Task: estimate the SCAN result for Au2 Nb1 W1 [No. 47].
Answer: density of states within about 0.2 eV of the Fermi energy 0.766 states/eV per atom and mean Fermi velocity ⟨vF⟩ 4.776 10⁵ m/s

Q: What does LDA (VWN) give for RuNiCu [I4mm]?
A: The density of states within about 0.2 eV of the Fermi energy is 1.236 states/eV per atom and the mean Fermi velocity ⟨vF⟩ is 2.838 10⁵ m/s.

Task: estimate the r²SCAN result for Zr3CN2 [Cm] (on the lattice of Nb3CN2).
Answer: density of states within about 0.2 eV of the Fermi energy 0.452 states/eV per atom, orientationally averaged unscreened plasma frequency 4.012 eV and (ρλ)_avg over directions 13.14 10⁻¹⁶ Ω m²

Q: What does r²SCAN give for Os1 Pt4 [No. 87]?
A: The density of states within about 0.2 eV of the Fermi energy is 0.934 states/eV per atom.

Q: What does HSE12s give for ordered Ge0.5Sn2.5C [No. 160]?
A: The density of states within about 0.2 eV of the Fermi energy is 0.227 states/eV per atom.

Q: What does HISS+SOC give for Au1 Ga1 Zr2 [No. 47]?
A: The density of states within about 0.2 eV of the Fermi energy is 0.530 states/eV per atom and the mean Fermi velocity ⟨vF⟩ is 5.149 10⁵ m/s.

Q: What does r²SCAN give for Ba1 Nb1 O6 Sr1 Ti1 [No. 216]?
A: The density of states within about 0.2 eV of the Fermi energy is 0.215 states/eV per atom.

Task: estimate the DFT-LDA result for Cu3 In1 [No. 221].
Answer: density of states within about 0.2 eV of the Fermi energy 0.280 states/eV per atom and mean Fermi velocity ⟨vF⟩ 11.62 10⁵ m/s

Q: What does DFT-LDA give for Cu3 Pt1 [No. 25]?
A: The density of states within about 0.2 eV of the Fermi energy is 0.325 states/eV per atom and the mean Fermi velocity ⟨vF⟩ is 6.496 10⁵ m/s.

Task: estimate the DFT-LDA result for Sc3CPb [Pm-3m] (on the lattice of Sc3BPb).
Answer: density of states within about 0.2 eV of the Fermi energy 0.535 states/eV per atom

Task: estimate the HSE result for Ru1 Si2 Zr2 [No. 127].
Answer: density of states within about 0.2 eV of the Fermi energy 0.265 states/eV per atom

Task: estimate the GGA-PBEsol result for Ni2 Ta1 [No. 191].
Answer: density of states within about 0.2 eV of the Fermi energy 1.259 states/eV per atom and mean Fermi velocity ⟨vF⟩ 3.445 10⁵ m/s

Task: estimate the r²SCAN-L result for Pd2 Pt1 [No. 63] (uniaxial ε_[001] = -4.5%, ε⊥ = 0).
Answer: density of states within about 0.2 eV of the Fermi energy 1.842 states/eV per atom, E_strain 24.22 meV per atom and uniaxial stress σ (positive in tension) -11.79 GPa

Q: What does GGA-PBEsol give for L11 PtCu (biaxial ε∥ = +4.5%, (11-20) plane)?
A: The density of states within about 0.2 eV of the Fermi energy is 0.460 states/eV per atom, the mean Fermi velocity ⟨vF⟩ is 7.227 10⁵ m/s, the E_strain is 62.07 meV per atom and the mean in-plane normal stress in the tension-positive convention is 15.43 GPa.

Q: What does PBEsol+SOC give for B2 TiRu?
A: The density of states within about 0.2 eV of the Fermi energy is 0.253 states/eV per atom.

Q: What does LDA (VWN) give for ZrFeRhGa [F-43m]?
A: The density of states within about 0.2 eV of the Fermi energy is 0.176 states/eV per atom and the mean Fermi velocity ⟨vF⟩ is 2.873 10⁵ m/s.

Q: What does r²SCAN+rVV10 give for Pt2Se3Te [P3m1] (+2% uniaxial strain along [1-100])?
A: The density of states within about 0.2 eV of the Fermi energy is 0.271 states/eV per atom.

Task: estimate the r²SCAN+SOC result for Hf2 Mg2 Zr1 [No. 139].
Answer: density of states within about 0.2 eV of the Fermi energy 0.657 states/eV per atom

Q: What does OFR2 give for Nb2 Ti1 V1 [No. 216]?
A: The density of states within about 0.2 eV of the Fermi energy is 1.913 states/eV per atom and the mean Fermi velocity ⟨vF⟩ is 3.470 10⁵ m/s.

Q: What does HSE give for In1 Pt5 [No. 189] (biaxial ε∥ = +0.8%, (0001) plane)?
A: The density of states within about 0.2 eV of the Fermi energy is 0.809 states/eV per atom, the E_strain is 2.111 meV per atom and the mean in-plane normal stress in the tension-positive convention is 1.401 GPa.

Q: What does LDA+SOC give for Mg1 Sn1 [No. 221]?
A: The density of states within about 0.2 eV of the Fermi energy is 0.485 states/eV per atom.

Task: estimate the HSE result for Ag1 Pt4 Sr1 [No. 216].
Answer: density of states within about 0.2 eV of the Fermi energy 0.434 states/eV per atom

Task: estimate the SOGGA result for CdLa2N2 [I4/mmm].
Answer: density of states within about 0.2 eV of the Fermi energy 0.276 states/eV per atom

In the lab, unstrained TaCo2Al (Fm-3m) shows an ordered moment of 0.75 μB (for Co).
Task: estimate the r²SCAN+rVV10 result for L21 TaCo2Al (biaxial ε∥ = -0.75%, (001) plane).
Answer: density of states within about 0.2 eV of the Fermi energy 0.205 states/eV per atom, mean Fermi velocity ⟨vF⟩ 4.901 10⁵ m/s, degree of spin polarisation around EF 100 %, largest local magnetic moment (spin contribution) 1.154 μ_B, E_strain 1.579 meV per atom and mean in-plane normal stress in the tension-positive convention -2.634 GPa

Q: What does HSE give for CuHf2As3 [P-4m2]?
A: The density of states within about 0.2 eV of the Fermi energy is 0.245 states/eV per atom, the G_Hill is 51.68 GPa, the E_Hill is 136.0 GPa, the elastic tensor component C11 is 210.7 GPa, the elastic tensor component C12 is 91.16 GPa and the elastic tensor component C13 is 74.96 GPa.

Q: What does HSE give for O1 Zr1 [No. 225] (lattice fixed to that of ZrC)?
A: The density of states within about 0.2 eV of the Fermi energy is 0.457 states/eV per atom and the mean Fermi velocity ⟨vF⟩ is 6.840 10⁵ m/s.

Task: estimate the DFT-LDA result for Se6 Sn2 Ti1 [No. 148].
Answer: density of states within about 0.2 eV of the Fermi energy 0.493 states/eV per atom

Q: What does BEEF-vdW give for Hf1 Ni2 Pt1 [No. 123] (lattice fixed to that of HfPtPd2)?
A: The density of states within about 0.2 eV of the Fermi energy is 0.493 states/eV per atom, the mean Fermi velocity ⟨vF⟩ is 2.047 10⁵ m/s and the largest local magnetic moment (spin contribution) is 0.000 μ_B.

Q: What does GGA-PBEsol give for Cl6 Mo1 Na1 [No. 148] (uniaxial ε_[0001] = +3%, ε⊥ = 0)?
A: The density of states within about 0.2 eV of the Fermi energy is 0.699 states/eV per atom, the degree of spin polarisation around EF is 99.45 %, the largest local magnetic moment (spin contribution) is 0.728 μ_B, the E_strain is 1.405 meV per atom and the uniaxial stress σ (positive in tension) is 0.548 GPa.

Task: estimate the TM result for Bi1 Li3 Te4 [No. 65].
Answer: density of states within about 0.2 eV of the Fermi energy 0.197 states/eV per atom

Q: What does DFT-LDA give for Ru1 S2 [No. 136]?
A: The density of states within about 0.2 eV of the Fermi energy is 0.369 states/eV per atom.

Q: What does r²SCAN give for Ti3Mo3Ge2Si [P-62m] (-1% uniaxial strain along [0001])?
A: The density of states within about 0.2 eV of the Fermi energy is 0.729 states/eV per atom, the E_strain is 1.013 meV per atom and the uniaxial stress σ (positive in tension) is -2.189 GPa.